DFT results

[r2SCAN meta-GGA] BiAuCa2 (space group No. 11): cell volume per atom = 28.5 Å^3/atom
[r2SCAN meta-GGA] CoIr4 (space group I4/m): formation energy per atom = 0.01 eV/atom
[r2SCAN meta-GGA] (11-20) wurtzite cuprous iodide surface: ionisation energy = 4.86 eV; vs measured: CuI (F-43m): ionisation energy = 5.2 eV
[DFT (PBEsol)] Nb3PtC2 (space group P63/mmc): cell volume per atom = 13.1 Å^3/atom
[r2SCAN meta-GGA] Ni5Sr10O19 (space group No. 71): formation energy per atom = -2.25 eV/atom
[r2SCAN meta-GGA] Cu3TaPo3Se (space group No. 160): cell volume per atom = 26.9 Å^3/atom
[r2SCAN meta-GGA] Pt3NiCo2 (space group No. 11): D_calc = 15.86 g/cm^3, E_compound − E_competing phases = 5 meV atom⁻¹, crystal binding energy relative to isolated atoms = 5.33 eV/atom, DOS(E_F) = 0.85 per eV per atom
[a Pourbaix diagram (r²SCAN, with tabulated energies of ions and oxides)] Bi2O3 (space group P-421c), pH: 7: ΔG_pbx (pH 7, 1.23 V) = 0.03 eV/atom, mole fraction of constituent elements other than O and H leached or evolved as gas at 1.23 V, pH 7 = 0.00 %, volume ratio of oxygen-containing solid products to the parent phase at pH 7 and 1.23 V = 1.0
[r2SCAN meta-GGA] (111) Pd16Hf5ScSi7 surface (space group No. 107): surface formation energy = 1.86 J m-2
[r²SCAN, from the Fermi surface] Ta2NiAl3 (space group P63/mmc): average Drude plasma frequency = 3.04 eV
[r2SCAN meta-GGA] (112) Ga2Pt2Ba5O5 surface (space group No. 139): surface formation energy = 0.64 J m-2
[r2SCAN meta-GGA] Ga3Co4Ge (space group No. 166) (remark: the magnetic order is undecided): largest site-resolved magnetic moment = 0.87 μB, magnetization = 0.00 T, spin polarization ratio at the Fermi energy (absolute value) = 0.00 %, energy of the lowest non-ferromagnetic order relative to the ferromagnetic state = -3 meV per magnetic atom
[r2SCAN meta-GGA] Li24NiZn7P4 (space group P3m1), (0001) surface (remark: on the first side of (0001), next to Li, Ni and Zn): r2SCAN dissociative adsorption energy of N2 (adjacent fragments) = -1.46 eV
[r2SCAN meta-GGA] Cs11KMg2Ge16 (space group P21): modulus of elasticity in shear = 5 GPa, Young's modulus E = 14 GPa
[HSE06 hybrid DFT] AgCdVO4 (space group Pnma): calculated smallest direct gap = 3.63 eV
[r2SCAN meta-GGA] Mg2NiPt (space group Fm-3m), (221) surface: surface formation energy = 1.56 J m-2
[r2SCAN meta-GGA] Ru2Sc3BaGe (space group No. 139): cell volume per atom = 21.6 Å^3/atom
[r2SCAN meta-GGA] IrBi6O12 (space group No. 148), Vac(O)^0 defect, O-rich: energy of formation = 1.79 eV
[r²SCAN+rVV10] Ba4C7 (space group No. 19): formation energy per atom = -0.12 eV/atom
[r²SCAN+rVV10] In2RaTe4 (space group No. 66): K_0 = 22 GPa
[r2SCAN meta-GGA] (10-10) Zn4Ba4Ge19 surface (space group No. 161) (remark: may be polar): surface formation energy = 0.78 J m-2
[r2SCAN meta-GGA] UCr4C4 (space group I4/m): formation energy per atom = -0.14 eV/atom
[r2SCAN meta-GGA] copper iron disulfide (CuFeS2) (space group No. 122): formation energy per atom = -0.54 eV/atom; vs measured: formation enthalpy = -190.4 kJ/mol (tetragonal, 298 K)
[r2SCAN meta-GGA] Na2CsP11 (space group No. 155): modulus of elasticity in shear = 8 GPa, Young's modulus E = 20 GPa